According to SevenNet-l3i5 (machine-learned potential), Ca6CoO12PdTi2 in R32 (remark: without LO-TO splitting) has a highest Γ-point phonon frequency of 652 cm^-1.
At the DFT-PBE level, HfTi2Ni3Sn3 in Imm2 (-0.8% uniaxial strain along [001]) (remark: doubtful) shows an electron band mass of 0.69 m_0.
At the DFT (LDA) level, MnNi2Si in P4_2/mmc (remark: not the ground state; doubtful: the average over energy may be far from the value at the Fermi level itself, and can even change the other way) shows a D(E) averaged from about 0.4 eV below to about 0.4 eV above E_F of 0.749 states/eV per atom.
According to DFT-PBEsol, InGaZnO4 in R3m (-2% uniaxial strain along [11-20]) has a lattice constant c of 25.94 Å, a D_calc of 6.399 g/cm^3, an average distance from each atom to its closest neighbor of 1.980 Å, a shortest bond length from Ga to its first coordination sphere of 1.902 Å, a maximum first-shell Ga–neighbour separation r_max of 1.979 Å and an average transverse strain of 0.698 %. In the lab, InGaZnO4 (R-3m) shows a density of 6.1 g/cm³ (single crystal, epitaxial film, X-ray reflectivity).
According to WC, a sheet of BSb has a CBM depth below vacuum of 4.2 eV.
According to DFT (LDA), LaO6Sc2Y in P-3m1 (biaxial ε_∥ = +1%, (10-10) plane) has a directionally averaged hole effective mass (harmonic mean) of 1.500 m_0.
At the PBE+U level, MoO6Sr2V in Fmm2 shows a maximum local spin moment of 1.760 Bohr magnetons.
At the LAK level, InGaP2 in R-3m shows a theoretical E_g of 0.0 eV. In the lab, InGaP2 (phase not stated) shows a band gap of 1.83 eV (p-type).
At the GLLB-SC level, CaCdF4 in R-3m shows a theoretical E_g of 7.8 eV.
According to PBE+D3(BJ), B2NP in Cm (+2.4% uniaxial strain along [001], other dimensions held) has a strain energy E_s of 9.445 meV/atom and a uniaxial stress σ (positive in tension) of 13.09 GPa.
At the DFT-PBE level, Cd3NZn in Pm-3m shows a theoretical E_g of 0.0 eV.
According to DFT (LDA), 2H-Se2W (biaxial ε_∥ = -2%, (0001) plane) (remark: doubtful) has a directionally averaged hole effective mass (harmonic mean) of 0.784 m_0. In experiments on Se2W (1H monolayer, P63/mmc), the hole mass is 0.4 m_e (monolayer, doped, scanning SET compressibility).
According to DFT-PBE, AlAs2CaLi in Pmmm has a D_calc of 2.761 g/cm^3, an average distance from each atom to its closest neighbor of 2.679 Å, an a-axis length of 3.969 Å, a length of lattice vector b of 5.094 Å, a lattice constant c of 6.659 Å and an avg. NN distance at the As site (4 neighbors) of 2.590 Å.
At the HSEsol level, Ga3InN4 in P3m1 (at the lattice parameters of InAl3N4) shows a theoretical E_g of 2.0 eV. In the lab, In0.25Ga0.75N (alloy, wurtzite, P63mc) shows a band gap of 2.71 eV (film, spectroscopic ellipsometry).
At the PET-OMat-S (machine-learned potential) level, MnO6Sr2Te in I4/m (remark: not the ground state; without LO-TO splitting) shows a highest Γ-point phonon frequency of 664 cm^-1.
At the DFT-PBEsol level, LuScTa2O8 in Cm shows a directionally averaged hole effective mass (harmonic mean) of 2.678 m_0.
According to PET-OMAD-S (machine-learned potential), FLi2 in P-3m1 (+0.8% strain applied along the [11-20] axis) has a mean atomic volume of 12 Å^3/atom.
At the DFT-PBEsol level, Mg4S5Se3Zn4 in R3m (biaxial ε_∥ = -2%, (0001) plane) shows an out-of-plane strain normal to (0001) of 1.451 %.
According to MACE-MPA-0 (machine-learned potential), TaNb in Pm-3m (on the lattice of TaW) has a longitudinal wave speed c_L in a polycrystal of 4.879 km s⁻¹, a transverse wave speed c_T in a polycrystalline solid of 1.604 km s⁻¹ and an elastic Debye temperature θ_D of 211.0 K. Experimentally, unstrained TaNb (alloy, Im-3m) has a Debye temperature of 239 K (calorimetric, T³ term of normal-state heat capacity).
At the WC level, S2SnZn in R-3m shows an arithmetic mean of the Voigt and Reuss shear moduli of 29.09 GPa, a modulus of elasticity (Hill average) of 77.75 GPa, a second-order elastic constant C11 of 108.5 GPa, a second-order elastic constant C12 of 60.70 GPa, a second-order elastic constant C13 of 64.70 GPa and a second-order elastic constant C33 of 117.0 GPa.
According to DFT-PBE, AlIn3N4 in R3m (biaxial ε_∥ = -0.8%, (0001) plane) has a mean atomic volume of 15 Å^3/atom.
At the PBE+D3(BJ) level, Mo2S6W in P3m1 (-1% strain applied along the [11-20] axis) shows a directionally averaged hole effective mass (harmonic mean) of 0.702 m_0, a strain energy E_s of 1.315 meV/atom and a uniaxial stress σ (positive in tension) of -2.328 GPa.
At the DFT-PBE level, Co5Rh in Pmm2 shows a magnetic moment of 1.5 μ_B/atom.
According to PBE+U, Zn3O4 in Fd-3m has a mean atomic volume of 11 Å^3/atom.
At the DFT-PBE level, Zn4InGaO7 in P63/mmc shows an a-axis length of 3.330 Å, a lattice constant c of 33.37 Å, a D_calc of 5.783 g/cm^3 and an average distance from each atom to its closest neighbor of 2.001 Å. In experiments on it, a = 3.285, c = 32.906 Å (single crystal, single-crystal XRD).
At the DFT-PBEsol level, ZrPt3Si3Ge in Pm shows an a-axis length of 5.656 Å, a length of lattice vector b of 3.826 Å, a lattice constant c of 5.938 Å, a D_calc of 10.96 g/cm^3, an average distance from each atom to its closest neighbor of 2.481 Å and an angle β between the conventional lattice vectors a and c of 100.9 degrees.
According to vdW-DF-cx, 2H-S2Sn in P-3m1 (biaxial ε_∥ = -0.5%, (0001) plane) has a strain energy E_s of 0.484 meV/atom and a half-trace of the in-plane stress tensor (compression negative) of -0.688 GPa.
According to PBE+D3, GeMg2N4Si in P2_1 (biaxial ε_∥ = -1%, (010) plane) has a theoretical smallest direct gap of 3.843 eV.
According to hybrid DFT (HSE06), O8Si3Ti in P3m1 has a theoretical E_g of 6.0 eV.
According to PBE+U, Mn2SbPO6 in Cmcm has an a-axis length of 8.229 Å, a length of lattice vector b of 12.47 Å and a lattice constant c of 5.370 Å.
According to DFT (LDA), Co7Rh3 in P3m1 (biaxial ε_∥ = +2%, (0001) plane) has a magnetic moment of 1.2 μ_B/atom.
At the SevenNet-0 (machine-learned potential) level, HfW2ZrN2 in P4mm (remark: doubtful: it relaxed to a cell whose proportions differ from the given one's by over 8%) shows a compression modulus of 123 GPa.